Y<sub>2</sub>Ga<sub>2</sub>Ge<sub>2</sub>N (space group No. 139); r2SCAN-L; computed electronic band gap: 0.00 eV
Gd3AlO (space group P-4m2), at 1.5 GPa; hybrid DFT (HSE06); computed electronic band gap: 0.00 eV
gamma-dicalcium silicate (space group No. 62); sX-LDA; computed electronic band gap: 5.48 eV
Li<sub>2</sub>NiO<sub>2</sub> (space group No. 164), parallel magnetic moments; DFT (r2SCAN); computed electronic band gap: 2.50 eV
LiCrS<sub>2</sub> (space group No. 12), at p = 1.5 GPa; HSEsol (remark: doubtful: the k-points may have missed a band edge, or a crossing of bands); computed electronic band gap: 2.06 eV
Pb<sub>2</sub>Sn<sub>3</sub>O<sub>8</sub> (space group No. 12); RS-DDH; computed electronic band gap: 3.86 eV
Ta4Ru3Co (space group I4/mmm); PBEsol+DMFT; computed electronic band gap: 0.00 eV
Cu2GeO3 (space group Cm); HSE12 (remark: doubtful); computed electronic band gap: 0.59 eV
InGaTeS (space group No. 160), Cm-ordered, unlike-pair fraction 100%; GW (G0W0 from PBEsol); computed electronic band gap: 1.11 eV
rock-salt indium phosphide, under uniaxial strain of +0.8% in the [110] direction; hybrid DFT (HSE06); computed electronic band gap: 0.00 eV [experiment: unstrained InP (zincblende, F-43m): band gap 1.34 eV (298 K, direct)]
Ti3Ru4Ni2Al3 (space group P-3m1), P-3m1 order with 67% unlike pairs; DFT (LDA); computed electronic band gap: 0.00 eV
ordered GaAs<sub>0.2</sub>Sb<sub>0.8</sub> (space group No. 82), under biaxial strain of +1.5% in the (110) plane; hybrid DFT (HSE06); computed electronic band gap: 0.53 eV [experiment: unstrained GaAs0.2Sb0.8 (alloy, F-43m): band gap 0.68 eV (polycrystal, 300 K, optical)]
Ge<sub>3</sub>As<sub>2</sub>Sb (space group No. 12), under biaxial strain of +3% in the (001) plane; PBEsol+D3 (remark: doubtful: it relaxed to a cell whose proportions differ from the given one's by over 8%); computed electronic band gap: 0.00 eV
MoIr2Co (space group Cmcm), +1.5% biaxial strain in the (001) plane, other dimensions held; DFT (LDA); computed electronic band gap: 0.00 eV
Pd<sub>8</sub>Mn (space group No. 139); r2SCAN+rVV10; computed electronic band gap: 0.00 eV
HgZnSSe (space group No. 160); PBE0; computed electronic band gap: 1.42 eV
27H-SiC (space group P3m1); hybrid DFT (HSE06); computed electronic band gap: 2.86 eV [experiment: SiC (phase not stated): band gap 3.1 eV (polytype with 50% hexagonality)]
CdSr<sub>2</sub>O<sub>3</sub> (space group No. 15); TASK; computed electronic band gap: 3.32 eV
PbHfO<sub>3</sub> (lead hafnate) (space group No. 140); TASK; computed electronic band gap: 3.60 eV [experiment: PbHfO3 (perovskite, Pbam): band gap 3.4 eV (optical measurement)]
CsRbLi<sub>2</sub>Te<sub>2</sub> (space group No. 99); ωB97X; computed electronic band gap: 6.97 eV
Ba<sub>2</sub>CoPtN (space group No. 123); HSEsol (remark: not the ground state; doubtful); computed electronic band gap: 0.00 eV
CaGa<sub>2</sub>Sb (space group No. 123); rev-vdW-DF2; computed electronic band gap: 0.00 eV
CH3Cl (space group Cmc21); r2SCAN0; computed electronic band gap: 8.21 eV
K<sub>2</sub>ZnCl<sub>2</sub>Br<sub>2</sub> (space group No. 139), using the K<sub>2</sub>CdCl<sub>2</sub>Br<sub>2</sub> cell parameters; hybrid DFT (HSE06); computed electronic band gap: 4.09 eV